First-principles data

[DD-RSH-CAM] RbLi2YCl6 [R-3, No. 148], same cell size and shape as RbLi2BiCl6: computed Eg = 9.07 eV
[hybrid DFT (HSE06)] Pb3Hg2S4Te [R3m, No. 160]: computed Eg = 0.32 eV
[GW (G₀W₀@r2SCAN)] C18H12ClN3O3 [P-1, No. 2], P = 2 GPa: computed minimum vertical band gap = 3.763 eV
[DFT-PBEsol] Zr2CoSi2 [C2/m, No. 12], +1.5% strain applied along the [001] axis: density of states N(E) averaged over approximately EF ± 0.2 eV = 0.711 states/eV per atom, energy difference ΔE with respect to the unstrained lattice = 2.649 meV atom⁻¹, uniaxial stress (tension positive) = 3.595 GPa
[hybrid DFT (HSE06)] EuGe2-type BaSi2, under biaxial strain of +0.75% in the (11-20) plane: density of states N(E) averaged over approximately EF ± 0.2 eV = 0.201 states/eV per atom, average electron speed at the Fermi level = 6.698 10⁵ m/s
[DFT-PBEsol] TiV2N [P4/nmm, No. 129] (remark: without LO-TO splitting): highest-frequency Γ mode without LO–TO splitting = 634 cm^-1
[DFT (LDA)] Fe5CoNi [Cm, No. 8]: density of states N(E) averaged over approximately EF ± 0.2 eV = 1.050 states/eV per atom, spin polarization near the Fermi level = -46.64 %, max. atomic spin moment ms = 2.559 Bohr magnetons
[N12] Ga2Te5 [Cmc21] (remark: doubtful): electron effective mass = 0.32 m0
[DFT (r2SCAN)] Zn5SeTe4 [I-4m2]: electron effective mass = 0.12 m0
[DFT-PBEsol] TiMnAu4Zn2 [P4/mmm, No. 123]: V/N = 15.7 Å³ per atom
[hybrid DFT (HSE06)] NaIrS2 [P-3m1, No. 164]: computed minimum vertical band gap = 2.412 eV, polycrystalline shear modulus in the Voigt-Reuss-Hill approximation = 43.79 GPa, Young's modulus E in the Hill approximation = 111.3 GPa, C11 = 192.4 GPa, C12 = 62.28 GPa, C13 = 39.48 GPa
[RPA@r2SCAN] ZrWMn4 [F-43m, No. 216]: E_f = -0.09 eV/atom
[LDA (VWN)] Hg3AsI3 [Pm] (remark: doubtful: the gap is so narrow that the bands may be crossed or inverted): computed Eg = 0.12 eV
[MACE-MPA-0 (machine-learned potential)] Bi2FeScO6 [P4/mmm]: bulk modulus B = 148 GPa
[vdW-DF3-opt1] Se2F [C2/m, No. 12]: Poisson's ratio (Voigt–Reuss–Hill average) = 0.307
[DFT (r2SCAN)] BaSr3Pb4Bi4S2 [Amm2, No. 38], same cell size and shape as BaSr3Ca4Bi4S2: mean NN distance = 2.970 angstrom, Pb-site bond length averaged over the 2 nearest neighbours = 2.637 angstrom
[N12] Ag2InF5 [Cmcm, No. 63]: electron effective mass = 0.53 m0
[DFT-PBEsol] WNi5PtCu5 [Cm, No. 8], P = 5 GPa: V/N = 11.3 Å³ per atom
[DFT (LDA)] Na2MgBr2Cl2 [I4/mmm, No. 139]: electron effective mass = 0.33 m0
[WC] Ga [Fm-3m, No. 225]: V/N = 17.9 Å³ per atom; vs experiment: Ga (Cmcm): volume 18.68 Å³/atom (257 K, diffraction)
[MACE-MPA-0+D3(BJ) (machine-learned potential)] Pb2SnTiO6 [Fm-3m, No. 225]: lowest zone-center optical phonon frequency (negative if imaginary) = -147.3 cm^-1
[hybrid DFT (HSE06)] BaYSe2Cl [P4/mmm, No. 123]: computed minimum vertical band gap = 2.695 eV, polycrystalline shear modulus in the Voigt-Reuss-Hill approximation = 24.49 GPa, Young's modulus E in the Hill approximation = 62.83 GPa, C11 = 104.4 GPa, C12 = 26.00 GPa, C13 = 14.23 GPa
[DFT (r2SCAN)] Ag9Au [P4/m, No. 83]: density of states N(E) averaged over approximately EF ± 0.2 eV = 0.256 states/eV per atom
[SG4] PdPt2Sb2 [R-3m]: V/N = 19.4 Å³ per atom